Calculated properties

Cd2TeS (P-4m2, tetragonal) by PET-OMAD-S+D3(BJ) (machine-learned potential) => volume per atom 28 Å³/atom
thiospinel CuCo2S4 by PBEsol => density of states within about 0.4 eV of the Fermi energy 0.507 states/eV per atom
Ca2NF (P-3m1, trigonal) by PBEsol => lowest zone-center optical phonon frequency (negative if imaginary) -25.79 1/cm
Zn3SSe2 (P3m1), -0.5% uniaxial strain along [1-100] by PBEsol => ⟨ε_⊥⟩ 0.149 %
NaBH4 (P42/nmc), started as P42/nmc by HSE06@PBE => calculated lowest direct bandgap 7.469 eV
NiO, 2D slab by PBE => vacuum work function 4.9 eV
anatase TiO2 (I41/amd) by PBEsol => lowest zone-center optical phonon frequency (negative if imaginary) 139.6 1/cm
TiSi3O8 (R-3m), -2.25% biaxial strain in the (11-20) plane by PBEsol (remark: doubtful) => m_e* 3.53 mₑ
Ta2W3MoN6 (P3m1, trigonal), +3% (11-20) biaxial strain by PBE => lattice parameter a 3.057 Å, c-axis length 19.39 Å, crystal density 11.97 g cm⁻³, mean NN distance 2.030 Å, shortest bond length from W to its first coordination sphere 1.999 Å, longest W–neighbour distance in the first coordination sphere 2.135 Å
W7Co (Cmmm, orthorhombic) by r2SCAN => density of states within about 0.2 eV of the Fermi energy 0.493 states/eV per atom, spin polarization near the Fermi level 15.12 %, largest local spin magnetic moment μ_spin 1.847 Bohr magnetons
BaAl2RuO6 (R32, rhombohedral) by PBEsol => enthalpy of formation -2.0 eV atom⁻¹
NaInO2 (R-3m, rhombohedral) by PBE => m_e* 0.27 mₑ
K4CrPtF12 (R-3m, rhombohedral), +1.5% (0001) biaxial strain by PBEsol => magnetic moment 0.1 μB per atom
Cu3VSeS3 (R3m, rhombohedral) by WC => calculated lowest direct bandgap 1.321 eV
In3Sn (I4/mmm, tetragonal) by PBEsol (remark: without LO-TO splitting) => highest-frequency Γ mode without LO–TO splitting 112 1/cm
YV8Fe4 (Fmmm, orthorhombic) by PBE => magnetic moment 0.0 μB per atom
Cd3Mg3P4 (P-42m) by PBE => crystal density 3.853 g cm⁻³, mean NN distance 2.631 Å, lattice parameter a 6.152 Å, c-axis length 6.081 Å, average Mg-site bond length (4 nearest neighbors) 2.601 Å
α-Li2O, +3.6% (001) biaxial strain by GW (G0W0@PBE) => calculated VBM–CBM gap 7.0 eV; vs experiment: unstrained Li2O (Fm-3m): band gap = 8.0 eV (single crystal)
B2NSb (P3m1, trigonal), -1% (0001) biaxial strain by PBE => lattice parameter a 3.196 Å, c-axis length 5.424 Å, crystal density 5.447 g cm⁻³, mean NN distance 1.788 Å, shortest bond length from N to its first coordination sphere 1.544 Å, longest N–neighbour distance in the first coordination sphere 1.544 Å
pyrophanite (MnTiO3) (R-3, rhombohedral) by HSE06 => calculated lowest direct bandgap 3.423 eV, largest local spin magnetic moment μ_spin 4.525 Bohr magnetons; vs experiment: ordered moment = 4.55 μB (powder, for Mn, 4.2 K, neutron diffraction)
YNbSi2 (Pmn21, orthorhombic) by PBE => crystal density 5.433 g cm⁻³, mean NN distance 2.593 Å, lattice parameter a 3.768 Å, b-axis length 7.231 Å, c-axis length 5.338 Å, average Y-site bond length (7 nearest neighbors) 2.933 Å
Mg2Zn3O5 (I-4m2, tetragonal) by PBE => orientationally averaged effective hole mass (harmonic average) 0.870 mₑ
pyrite-type PtP2 (Pa-3, cubic), +3% (001) biaxial strain by PBE => calculated lowest direct bandgap 1.407 eV
CSi3 (P-4m2, tetragonal) by GFN1-xTB (tight binding) => C44 89.34 GPa
β-LiAl, at 7.5 GPa by rSCAN => density of states within about 0.2 eV of the Fermi energy 0.126 states/eV per atom
WSnS4 (Imma), +1% uniaxial strain along [010] by rev-vdW-DF2 => density of states within about 0.4 eV of the Fermi energy 0.397 states/eV per atom
K2PtSeS (Pmmm, orthorhombic), -2.4% (001) biaxial strain by PET-OMat-S (machine-learned potential) => volume per atom 26 Å³/atom
Zr7As4O8 (P-1, triclinic) by r2SCAN => enthalpy of formation -2.6 eV atom⁻¹
2H-WTe2 (P63/mmc) by r2SCAN+rVV10 => shear modulus (VRH average) 32.47 GPa, Young's modulus (Voigt–Reuss–Hill average) 76.83 GPa, C11 139.4 GPa, C12 27.09 GPa, C13 11.16 GPa; vs experiment: WTe2 (Pmn21): Young's modulus = 149.1 GPa (monolayer)
Cu2SSe (P3m1), -1.5% biaxial strain in the (0001) plane by PET-OMat-S (machine-learned potential) => volume per atom 18 Å³/atom
RuCuTi2 (P4/mmm, tetragonal) by TPSS => density of states within about 0.2 eV of the Fermi energy 0.950 states/eV per atom, average v_F 2.710 10⁵ m/s
TiHfCN (P4/mmm, tetragonal), biaxially strained by +2% in the (001) plane, cell otherwise fixed by PET-OMat-S (machine-learned potential) => E(ε) − E(0) 15.32 meV per atom, mean in-plane stress (negative in compression) 10.48 GPa